First-principles data

Q: What does GW (G₀W₀@PBE) give for C4Cl4S3 in P-1?
A: The calculated band-gap energy is 4.5 eV.

Task: estimate the r²SCAN result for TiNb2Si2 in P4/mbm (-2.25% biaxial strain parallel to (001)).
Answer: atomic volume 15 A^3/atom

Task: estimate the r²SCAN result for Ni5Ge in C2/m.
Answer: min. Ni–1NN distance 2.445 Å and maximum first-shell Ni–neighbour separation r_max 2.517 Å

Q: What does HSE06 give for PdPtLiZn in I4/mmm (in the PdPtAuZn lattice)?
A: The electronic density of states near the Fermi level (within about 0.2 eV) is 0.198 states/eV per atom.

Task: estimate the PBEsol result for Zr2TaVGe2 in Immm.
Answer: electronic density of states near the Fermi level (within about 0.2 eV) 0.510 states/eV per atom, isotropic shear modulus μ (Hill approximation) 82.50 GPa, aggregate Young's modulus Y (VRH) 211.4 GPa, Voigt-Reuss-Hill Poisson ratio ν_VRH 0.281, longitudinal acoustic velocity (polycrystalline average) 5.492 km/s and transverse wave speed c_T in a polycrystalline solid 3.030 km/s

Task: estimate the PBEsol result for YTaN2O in P2_1/c.
Answer: formation energy -2.1 eV/atom

Task: estimate the r²SCAN result for HfPd6Ge6 in P6/mmm.
Answer: ρ 9.844 g cm⁻³, ⟨d_NN⟩ 2.566 Å, a-axis length 5.532 Å, lattice parameter c 7.975 Å and ⟨d⟩ from the Pd site to its 10 NNs 2.699 Å

Task: estimate the HSE03 result for Co2B3 in P6_3/mmc.
Answer: atomic volume 8 A^3/atom

Task: estimate the r²SCAN result for RbIBr in Cm.
Answer: elastic-constant Debye temperature T_D 80.82 K

Task: estimate the PBEsol result for Mo3Sb7 in Im-3m (-2% uniaxial strain along [001]).
Answer: atomic volume 22 A^3/atom

Q: What does PBEsol give for V2FePd5 in P-4m2 (in the V2FeCu5 lattice) (remark: doubtful)?
A: The ⟨d_NN⟩ is 2.452 Å and the mean distance between the Pd site and its first-shell neighbors is 2.572 Å.

Q: What does PBEsol give for Zn8Si in I4/mmm?
A: The atomic volume is 14 A^3/atom.

Q: What does EAM (force field) give for Mg2NiCu in Fm-3m?
A: The stiffness matrix element C11 is 74.61 GPa, the stiffness matrix element C12 is 82.81 GPa and the stiffness matrix element C44 is 50.45 GPa.

Task: estimate the GFN1-xTB (tight binding) result for B4P3Bi in I-42m.
Answer: bulk modulus B 142 GPa

Task: estimate the mBJ result for LuScCu2O2Se2 in P4mm (uniaxially strained by -1.5% along [110]).
Answer: median ħω of optical transitions 5.970 eV

Task: estimate the PBEsol+DMFT result for MnCoZn2 in I4/mmm (at a pressure of 6 GPa).
Answer: long-time d-shell moment in the paramagnet (maximum over sites) 3.069 Bohr magnetons and max. d-shell μ_inst 3.282 Bohr magnetons

Task: estimate the r2SCAN+rVV10 result for rhombohedral graphite (C) (at a pressure of 4 GPa).
Answer: a-axis length 2.450 Å, lattice parameter c 9.393 Å, ρ 2.452 g cm⁻³, ⟨d_NN⟩ 1.414 Å, min. C–1NN distance 1.414 Å and maximum first-shell C–neighbour separation r_max 1.414 Å
As measured, C (3R graphite, R-3m) at ambient pressure has a = 2.456 Å (X-ray powder diffraction). As measured, C (phase not stated) at ambient pressure has a density of 2.26 g/cm³ (293 K).

Q: What does r²SCAN give for IrSbP in P21/c (+1.6% biaxial strain in the (001) plane)?
A: The elastic strain energy is 11.07 meV per atom and the mean in-plane stress (negative in compression) is 5.777 GPa.

Task: estimate the MACE-MPA-0 (machine-learned potential) result for Nb7Si in I4/mmm.
Answer: atomic volume 17 A^3/atom

Q: What does DD-r2SCANH give for M'-YTaO4 in P2/c (+1.2% [010]/[001] shear strain)?
A: The calculated band-gap energy is 6.7 eV.
When unstrained YTaO4 (P2/c) is measured, the band gap is 5.1 eV (powder, absorption edge and luminescence excitation).

Task: estimate the HSE06@PBE result for a sheet of SnGeS3 (+1% biaxial strain in its plane).
Answer: electron affinity χ 3.4 eV

Task: estimate the PET-OMAD-S (machine-learned potential) result for Ba2TcSe4 in I4/mmm (+2.4% biaxial strain in the (100) plane, other dimensions held).
Answer: elastic strain energy 11.40 meV per atom and mean in-plane stress (negative in compression) 2.599 GPa

Task: estimate the r²SCAN result for Ru3CoAgAl4 in Fmm2 (+2.4% biaxial strain parallel to (001)).
Answer: magnetization M 0.3 μB/atom

Task: estimate the mBEEF result for SrBiFeNbO6 in R3 ((0001) plane strained biaxially by -2.25%, remaining dimensions unchanged).
Answer: calculated band-gap energy 0.6 eV

Q: What does DD-RSH-CAM give for C3H5N5 in P2_1/c (at a pressure of 2 GPa)?
A: The calculated band-gap energy is 6.7 eV.

Q: What does WC give for Tl2PdF3Cl in Amm2?
A: The formation energy is -1.4 eV/atom.

Q: What does SCAN give for Mn4GaC2As in P-6m2 (at a pressure of 3 GPa)?
A: The atomic volume is 11 A^3/atom.

Task: estimate the PBEsol result for HfZr3Sb2P2 in P3m1 (-1% biaxial strain parallel to (10-10)).
Answer: electronic density of states near the Fermi level (within about 0.2 eV) 0.231 states/eV per atom, elastic strain energy 2.672 meV per atom and mean in-plane stress (negative in compression) -2.167 GPa

Task: estimate the PET-OMat-S (machine-learned potential) result for ZrNi2As2 in I4/mmm.
Answer: atomic volume 15 A^3/atom

Task: estimate the PET-MAD-S 1.6 (machine-learned potential) result for Ag3Ru4 in R-3m (-1% biaxial strain parallel to (0001)).
Answer: atomic volume 15 A^3/atom

Q: What does r2SCAN+D3(BJ) give for 1T-TaTe2 in P-3m1?
A: The electronic density of states near the Fermi level (within about 0.2 eV) is 0.577 states/eV per atom and the average Fermi velocity is 5.176 10⁵ m/s.

Q: What does HSE06 give for CaTaNbRu3 in I4/mmm (remark: doubtful: it includes the strain energy of another functional's geometry)?
A: The formation energy is -0.4 eV/atom.